Simulation summary

WMo3Se5Te3 (P3m1), at 4 GPa
functional: rev-vdW-DF2
lattice constant a: 3.340 Å
unit cell dimension c: 25.69 Å
ρ: 8.355 g/cm3
average nearest-neighbor distance ⟨dNN⟩: 2.577 Å
distance from molybdenum to the closest atom in its first coordination shell: 2.529 Å
maximum first-shell bond length around molybdenum: 2.703 Å

InB₂N₂P (P3m1)
functional: SCAN
volume per atom: 11.0 Å^3/atom

D023 MnPd₃, spins antiparallel between neighbouring (110) planes
functional: PW91
highest spin magnetic moment among all atomic sites: 3.966 μB
measured: MnPd3 (tetragonal, I4/mmm): ordered moment = 4.1 μB (for Mn, 77 K)

LaLuAl₂O₆ (I4̄2m)
functional: PBE+D3(BJ)
me*: 0.74 m_e

HfTiMo₂CN₃ (P3m1), +2.4% uniaxial deformation along [11̄00]
functional: DFT (PBE)
average lateral strain: -0.646 %

6H-SiC (P6₃mc), (0001) in-plane biaxial strain of -2%
functional: GFN1-xTB (tight binding)
me*: 0.61 m_e
measured: unstrained SiC (6H, P63mc): electron mass = 0.69 m_e

Cu₂ZnSnS₃Se (C2)
functional: r2SCAN+D3(BJ)
remark: doubtful: it includes the strain energy of another functional's geometry
ΔHf: -0.58 eV atom⁻¹

ordered TiSi₀.₇₅Ge₀.₂₅ (P2/m)
functional: TPSS
D(E) averaged from about 0.2 eV below to about 0.2 eV above EF: 0.524 states/eV per atom

CoCu₂Al₂ (Imm2)
functional: EAM (force field)
remark: doubtful: it relaxed to a cell whose proportions differ from the given one's by over 8%
frequency of the lowest Γ-point optical mode (negative values denote imaginary frequencies): 65.65 cm^-1

Y₂RhZn (P4/mmm)
functional: DFT (PBE)
Hill shear modulus: 30.14 GPa
polycrystalline Young's modulus (Hill): 80.22 GPa
elastic constant C11: 116.0 GPa
elastic constant C12: 70.76 GPa
elastic constant C13: 58.39 GPa
elastic constant C33: 106.1 GPa

HFeS₂ (Cmcm)
functional: DFT (PBEsol)
remark: doubtful
lattice constant a: 3.330 Å
cell length b: 14.64 Å
unit cell dimension c: 4.354 Å
ρ: 3.785 g/cm3
average nearest-neighbor distance ⟨dNN⟩: 1.915 Å

rock-salt AlAs (Fm3̄m)
functional: PBE+D3(BJ)
volume per atom: 17.9 Å^3/atom
measured: AlAs (F-43m): volume = 22.67 Å³/atom (diffraction)

Hf₂NbTi₂C₅ (R3m), +1.5% biaxial strain parallel to (0001), zero out-of-plane strain
functional: DFT (PBE)
average nearest-neighbor distance ⟨dNN⟩: 2.253 Å
distance from carbon to the closest atom in its first coordination shell: 2.229 Å
maximum first-shell bond length around carbon: 2.328 Å

cuprite-type Ag₂O
functional: DFT (PBE)
volume per atom: 18.7 Å^3/atom
measured: volume = 17.50 Å³/atom (diffraction)

Pb₂HfSnO₆ (I4mm), at 4 gigapascals
functional: DFT (PBEsol)
reciprocal of the direction-averaged inverse hole effective mass: 0.618 m_e

Ta₅MoC₆ (C2/m)
functional: PET-OMat-S (machine-learned potential)
Hill shear modulus: 182.3 GPa
polycrystalline Young's modulus (Hill): 460.2 GPa
ν (Hill average): 0.262
polycrystalline P-wave velocity: 6.502 km s⁻¹
S-wave velocity of the polycrystalline material: 3.693 km s⁻¹
Debye temperature ΘD from the average sound velocity: 547.9 K

ordered Ti₀.₅Zr₀.₅C (P4/mmm)
functional: revPBE
elastic constant C13: 104.0 GPa
elastic constant C33: 462.8 GPa
elastic constant C44: 157.6 GPa
ν (Hill average): 0.204
polycrystalline P-wave velocity: 8.796 km s⁻¹
S-wave velocity of the polycrystalline material: 5.361 km s⁻¹

Ga₃P₂Sb (I4̄m2), (110) in-plane biaxial strain of -1.5%
functional: DFT (PBEsol)
strain along the (110) plane normal: 1.336 %

AlN
functional: hybrid DFT (HSE06)
theoretical lowest direct bandgap: 5.553 eV
measured: band gap = 6.3 eV (hexagonal)

BaSrHfSnO₆ (Pmmm), -1.6% uniaxial deformation along [010]
functional: DFT (PBE)
energy difference ΔE with respect to the unstrained lattice: 2.650 meV atom⁻¹
uniaxial stress (+ tensile, − compressive): -3.696 GPa

stishovite (SiO₂)
functional: DFT (PBEsol)
theoretical band gap: 5.12 eV
measured: optical gap = 8.75 eV (single crystal, 290 K, optical absorption threshold)

Cd₂PbGeAs₄ (I4̄)
functional: DFT (r2SCAN)
ΔHf: -0.11 eV atom⁻¹

CdHg2Zn2S5 (Imm2)
functional: revTPSS
me*: 0.10 m_e

Si₅C₃Ge₂ (I4̄m2), (001) in-plane biaxial strain of +1.6%
functional: SevenNet-l3i5 (machine-learned potential)
remark: doubtful: it relaxed to a cell whose proportions differ from the given one's by over 8%
energy difference ΔE with respect to the unstrained lattice: 2.591 meV atom⁻¹
average in-plane stress (tensile positive): 1.832 GPa